Computed values

Task: estimate the DFT-PBEsol result for MoTa5C6 [C2/m, #12].
Answer: lattice constant a 5.427 Å, unit-cell edge length b 9.395 Å, length of lattice vector c 5.414 Å, crystal density 13.69 g/cm³, average distance from each atom to its closest neighbor 2.205 Å and lattice parameter β (conventional cell) 109.5 deg

Task: estimate the DFT-PBEsol result for TaRuIrCo [Pmmm].
Answer: DOS within ~0.2 eV of EF 0.816 states/eV per atom and average Fermi velocity 4.010 10⁵ m/s

Q: What does HSE03 give for ordered Sr0.5Ba0.5Hf0.5Ti0.5O3 [P4/mmm, #123]?
A: The computed energy gap is 2.91 eV.

Q: What does DFT-PBE give for Si2As3PO14 [P1, #1] (remark: doubtful: it includes the strain energy of another functional's geometry)?
A: The formation enthalpy is -1.55 eV atom⁻¹.

Q: What does DFT-PBE give for B2 cobalt monosilicide (remark: without LO-TO splitting)?
A: The highest optical phonon frequency at Γ is 265 cm-1.
Experimentally, CoSi (P213) has a highest zone-centre phonon of 420 cm⁻¹ (single crystal, infrared reflectivity).

Q: What does DFT-PBE give for ordered In0.5Al0.5P [R3m, #160] (under 8 GPa pressure)?
A: The cell volume per atom is 21.6 Å³/atom.

Q: What does DFT-PBEsol give for TaRuBa2O6 [Fm-3m, #225]?
A: The compression modulus is 188 GPa.

Q: What does DFT-PBEsol give for yavapaiite-type MoBaP2O8 (biaxial ε∥ = -1%, (001) plane) (remark: doubtful)?
A: The DOS within ~0.4 eV of EF is 0.248 states/eV per atom and the spin polarization P close to the Fermi level is 99.33 %.

Q: What does PET-OMAD-S (machine-learned potential) give for AlSc4Y2N7 [Imm2, #44] (+1% axial strain in the [100] direction)?
A: The cell volume per atom is 11.8 Å³/atom.

Q: What does DFT-PBE give for tetragonal perovskite lead titanate (+2.4% (100) biaxial strain, out-of-plane dimension fixed) (remark: without LO-TO splitting)?
A: The highest optical phonon frequency at Γ is 771 cm-1.
As measured, unstrained PbTiO3 (tetragonal, P4mm) has a highest zone-centre phonon of 794 cm⁻¹ (single crystal, A1(LO3) mode, Raman).

Task: estimate the DFT-PBEsol result for AlGa2PAs2 [I-4m2, #119] (remark: without LO-TO splitting).
Answer: highest optical phonon frequency at Γ 387 cm-1

Task: estimate the PET-OMat-S (machine-learned potential) result for pyrophanite (MnTiO3) [R-3].
Answer: cell volume per atom 11.3 Å³/atom
In the lab, it shows a volume of 10.89 Å³/atom (diffraction).

Task: estimate the SCAN result for GaIn5As6 [P-4m2, #115] (under 1.5 GPa pressure).
Answer: cell volume per atom 26.6 Å³/atom

Q: What does DFT-PBEsol give for Cu3Co3V2 [C2/m, #12] (-3% axial strain in the [001] direction) (remark: doubtful)?
A: The average transverse strain is 1.182 %.

Q: What does DFT-PBEsol give for Cu2GaScO4 [P-3m1] (on the lattice of Cu2GaAlO4) (remark: without LO-TO splitting)?
A: The highest optical phonon frequency at Γ is 836 cm-1.

Task: estimate the PET-MAD-S 1.6 (machine-learned potential) result for ordered In0.5Ga0.5N [Pmc2_1, #26] (+0.75% axial strain in the [010] direction).
Answer: cell volume per atom 13.4 Å³/atom